First-principles data

compound	symmetry	measured	functional	result
Rb2CdO2	C2/c	-	r2SCAN meta-GGA	calculated minimum vertical gap between the valence and conduction bands 1.81 eV
Li2SnV2O6	Pnma	-	r2SCAN+U	calculated minimum vertical gap between the valence and conduction bands 1.45 eV; bandgap calculated with spin–orbit coupling (SOC) 1.42 eV
InAs3O9	P-1	-	HSE06 hybrid DFT	calculated minimum vertical gap between the valence and conduction bands 4.91 eV; bandgap calculated with spin–orbit coupling (SOC) 4.89 eV
monoclinic PbSe2O5	P2_1/c, no. 14	-	HSE06 hybrid DFT	calculated minimum vertical gap between the valence and conduction bands 4.46 eV; bandgap calculated with spin–orbit coupling (SOC) 4.28 eV
monoclinic Ir8Sc7K15O30	Cm, no. 8	-	HSE06 hybrid DFT	calculated minimum vertical gap between the valence and conduction bands 3.60 eV; bandgap calculated with spin–orbit coupling (SOC) 3.58 eV; density 6.05 g/cm3; energy relative to competing phases 38 meV/atom
tetragonal CdCl2	P4_2/mnm, no. 136	CdCl2 (R-3m): band gap 6.4 eV (single crystal, near-normal-incidence reflectance)	HSE06 hybrid DFT	calculated minimum vertical gap between the valence and conduction bands 4.00 eV
orthorhombic Ga2BaTe4	Fddd, no. 70	-	r2SCAN+rVV10	calculated minimum vertical gap between the valence and conduction bands 1.10 eV
KMnW2O8	P-1	-	HSE06 hybrid DFT	calculated minimum vertical gap between the valence and conduction bands 2.97 eV